## BiNiLaBaO6 (Cm)
HISS results
computed widest gap near the Fermi level: 0.493 eV
computed gap between filled and empty levels: 0.493 eV

## Zn3Hg3S4Se2 (Cm), neutral point defect Zn_{i}, supercell of 36 atoms
HISS+SOC results
remark: doubtful: a label or description may not fit the structure that was computed
computed widest gap near the Fermi level: 0.966 eV
computed gap between filled and empty levels: 0.966 eV

## Au2AgCsSe2 (C2/m), neutral point defect Au_{Ag}, supercell of 36 atoms
r2SCAN results
computed widest gap near the Fermi level: 1.865 eV
computed gap between filled and empty levels: 1.865 eV

## AlAuS2 (P2/c)
DD-PBE0 results
computed widest gap near the Fermi level: 1.272 eV
computed gap between filled and empty levels: 1.272 eV

## elpasolite InNaRb2F6, neutral point defect Li_{i}, supercell of 30 atoms
HSE06 results
remark: doubtful: a missing or small moment may come from starting with too little spin, or none
computed widest gap near the Fermi level: 6.355 eV
computed gap between filled and empty levels: 0.000 eV

## GaInLi2S4 (I-4), point defect Sn_{In}, 1 in every 4 substituted
M06-2X results
remark: doubtful: the run may have ended in a false, metastable or unconverged electronic or spin state
computed widest gap near the Fermi level: 2.447 eV
computed gap between filled and empty levels: 0.000 eV
net spin moment of the cell: 0.500 μB
largest spin moment on one atom: 0.107 μB

## H2Cd2O3, neutral H vacancy in a sheet, 28-atom cell
HSE06 results
computed widest gap near the Fermi level: 1.148 eV
computed gap between filled and empty levels: 1.118 eV
net spin moment of the cell: 1 μB
largest spin moment on one atom: 0.778 μB

## Mg3Cd4ZnO8 (Pmm2), neutral O vacancy (next to 1 Cd and 5 Mg), 32-atom cell
HSE06 results
computed widest gap near the Fermi level: 0.785 eV
computed gap between filled and empty levels: 0.785 eV

## orthorhombic magnesium metasilicate perovskite, point defect Te_{Mg}, 1 in every 8 substituted
HSE06 results
computed widest gap near the Fermi level: 3.097 eV
computed gap between filled and empty levels: 3.097 eV
lab value: undoped MgSiO3 (enstatite, Pbca): band gap = 8.8 eV (300 K, normal-incidence specular reflectance)

## post-perovskite MgGeO3 (Cmcm)
HSE06 results
computed widest gap near the Fermi level: 4.593 eV
computed gap between filled and empty levels: 4.593 eV
lab value: MgGeO3 (Pbca): optical gap = 5.68 eV (polycrystal, 295 K, diffuse reflectance)

## Cd7MgSSe7 (P3m1), point defect Zn_{Cd} (site 6 of 7), 1 in every 21 substituted
r2SCANh results
computed widest gap near the Fermi level: 1.814 eV
computed gap between filled and empty levels: 1.814 eV

## ordered InTe0.5Se0.5 (P3m1), neutral point defect V_{Se} (site 1 of 2), supercell of 32 atoms
GW (G0W0@r2SCAN) results
computed widest gap near the Fermi level: 0.655 eV
computed gap between filled and empty levels: 0.655 eV

## TiSnBa2O6 (Fm-3m)
WC results
computed widest gap near the Fermi level: 2.895 eV
computed gap between filled and empty levels: 2.895 eV

## In4Al3N7 (I-4m2), Ti substituting for In (site 1 of 2), 25% Ti
HSE06 results
computed widest gap near the Fermi level: 2.132 eV
computed gap between filled and empty levels: 0.000 eV

## chalcopyrite magnesium silicon phosphide (I-42d)
HSE06 results
computed widest gap near the Fermi level: 2.003 eV
computed gap between filled and empty levels: 2.003 eV
lab value: band gap = 2.34 eV (chalcopyrite, UV-vis-NIR transmittance)

## magnesium cyanamide (R-3m), point defect Se_{Mg}, 6.25% Se doping
HSE06 results
computed widest gap near the Fermi level: 3.234 eV
computed gap between filled and empty levels: 3.234 eV